Formula & Space group & System & Method & Result & expt. \\
\hline
orthorhombic lithium hafnate & #71 & - & r²SCAN & calculated bandgap energy 4.62 eV & - \\
monoclinic CuO$_3$V & #15 & - & r2SCAN+U & atomic volume 12.0 Å³/atom & - \\
orthorhombic ordered Hf$_{0.5}$Zr$_{3.5}$Si$_5$Se & #38 & - & r²SCAN & atomic volume 17.6 Å³/atom & - \\
tetragonal Mg$_3$Ni$_2$ & #127 & - & r²SCAN & E$_{form}$ -0.04 eV per atom & - \\
tetragonal Lu$_2$ScSi$_2$ & #127 & - & r²SCAN & atomic volume 20.9 Å³/atom & - \\
Nb12SnSi5C6 & P-62m & (0001) surface & r²SCAN & electron work function 4.71 eV & - \\
monoclinic Nb$_4$O$_{11}$Tl$_2$ & #5 & - & HSE06 & calculated bandgap energy 2.99 eV & - \\
(NH4)2C2O4·H2O & P21212 & - & HSE06 & calculated E$_g$^dir 5.08 eV & - \\
monoclinic MgNiPt$_4$Zn$_4$ & #6 & - & r²SCAN & E$_{form}$ -0.59 eV per atom & - \\
triclinic LiSe$_2$Si & #2 & - & r²SCAN & calculated E$_g$^dir 2.34 eV & - \\
tetragonal BiMgZr & #129 & - & r2SCAN+rVV10 & atomic volume 24.1 Å³/atom & - \\
triclinic As$_6$GdS$_{35}$Sb$_{17}$Te & #1 & - & r2SCAN+rVV10 & theoretical density 4.40 g/cm^3; formation energy with respect to competing phases 23 meV/atom; energy of cohesion 3.35 eV per atom & - \\
orthorhombic YF3 & Pnma & gap: HSE06, wavelength: 589, thickness: 500 & r²SCAN & calculated Kane parameter E$_p$ for the transition across the lowest direct bandgap 0.02 eV & - \\
rhombohedral Ca$_3$MoO$_6$ & #148 & - & r²SCAN & shear modulus μ 51 GPa; tensile modulus 135 GPa & - \\
tetragonal Al$_5$As$_5$Be$_2$Te$_5$Zn$_3$ & #81 & S$_{As}$ center & the study of a defect in HSE06 (with r2SCAN's lattice and size correction) & ionisation energy of the S donor (E$_{CBM}$ − E$_D$) from HSE06 0.31 eV; acceptor transition level of the defect above the valence band maximum (HSE06) 2.10 eV; HSE06 trap depth of the deepest defect level, relative to the nearest band edge 0.31 eV & - \\
monoclinic silver(II) disulfate & #15 & - & r²SCAN & shear modulus μ 7 GPa; tensile modulus 17 GPa & - \\
WC-type NbN & P-6m2 & - & r²SCAN & shear modulus μ 226 GPa; tensile modulus 553 GPa & NbN (hexagonal epsilon-NbN, P63/mmc): shear modulus = 200.5 GPa (ceramic, 300 K, ultrasonic interferometry); NbN (hexagonal): Young's modulus = 480 GPa \\
r-boron nitride & #160 & H$_{i}$ center & the study of a defect (r2SCAN+rVV10, against HSE06's band edges) & formation energy of the defect with the Fermi level at mid-gap, under growth conditions that favour it 2.51 eV & - \\
orthorhombic ordered Hf$_{0.5}$Zr$_{0.5}$OS(001) & #51 & - & r²SCAN & surface formation energy 0.45 J m⁻² & - \\
monoclinic ordered CsGa$_{0.5}$Al$_{0.5}$TiO$_4$ & #4 & - & derived from the study of a defect (r2SCAN, against HSE06's band edges), and from the study of self-trapping (r2SCAN, with the carrier's self-interaction removed) & energy to replace an electron hole with H⁺ -1.60 eV & - \\
tetragonal CoIr$_2$Ni$_2$OsPt$_3$Rh & #99 & - & GGA-PBEsol & theoretical density 18.03 g/cm^3; formation energy with respect to competing phases 18 meV/atom; N(E$_F$) 1.25 per eV per atom & - \\
monoclinic bismuth(III) oxide & - & - & r2SCAN+U & bulk elastic modulus 55 GPa & bulk modulus = 85.4 GPa (alpha, monoclinic, powder, 300 K, high-pressure synchrotron XRD) \\
orthorhombic strontium bismuth titanate & - & - & r²SCAN & shear modulus μ 56 GPa; tensile modulus 139 GPa & - \\
hexagonal Au$_4$BaPt & #187 & - & r²SCAN & theoretical density 14.40 g/cm^3; formation energy with respect to competing phases 5 meV/atom; energy of cohesion 4.05 eV per atom; N(E$_F$) 0.22 per eV per atom & - \\